DFT results

formula; symmetry; functional; result; measured
orthorhombic BiO₄Re (100) surface; Cmcm; DFT-r2SCAN; work function 3.50 eV; -
tetragonal MnPt₅; P4/mmm; DFT-r2SCAN; net magnetic moment 0.00 μB/atom; -
orthorhombic gallium dichloride; Pnna; r²SCANh; volume 27.9 Å³/atom; volume = 27.92 Å³/atom (diffraction)
orthorhombic Ga₆La₄O₁₅; Ima2; DFT-r2SCAN; net magnetic moment 0.00 μB/atom; -
orthorhombic Ba₂GeTe₄; Ama2; G₀W₀@r²SCAN; calculated least direct gap by G0W0, before the exciton 2.05 eV; -
orthorhombic CuNi₂Ti; Pmmn; DFT-r2SCAN; "resistivity at 300 K of a square wire 8 nm wide in r2SCAN, with any correction for spin-orbit coupling 22.1 μΩ cm; Drude lifetime of the electrons at 300 K in r2SCAN, with any correction for spin-orbit coupling 19.4 fs; phonon-limited resistivity at 77 K by Ziman's formula in r2SCAN, with any correction for spin-orbit coupling 1.72 μΩ cm; plasma energy in r2SCAN, with any correction for spin-orbit coupling 4.23 eV; rise of the phonon-limited resistivity with temperature at 300 K 0.378 % per K; ratio of the highest to the lowest resistivity by direction in r2SCAN, with any correction for spin-orbit coupling 2.70"; -
CuCd2GaS4; Cm; DFT-HSE06; "calculated least direct gap 1.27 eV; density 4.39 g/cm³; energy above competing phases 67 meV/atom"; -
orthorhombic Al₅NaO₁₂Ti₂; Pbam; DFT-r2SCAN; "lattice thermal conductivity along a at 300 K by the Boltzmann equation in r2SCAN 4.59 W/(m K); lattice thermal conductivity along b at 300 K by the Boltzmann equation in r2SCAN 4.13 W/(m K); lattice thermal conductivity along c at 300 K by the Boltzmann equation in r2SCAN 17.05 W/(m K); free path beyond which half of the heat is carried at 300 K by the Boltzmann equation in r2SCAN 11.0 nm; mean lattice thermal conductivity with one isotope of each element at 300 K by the Boltzmann equation in r2SCAN 8.66 W/(m K); share of the heat-carrying phonons' scattering that is by four-phonon collisions at 300 K by the Boltzmann equation in r2SCAN 7.9 %"; -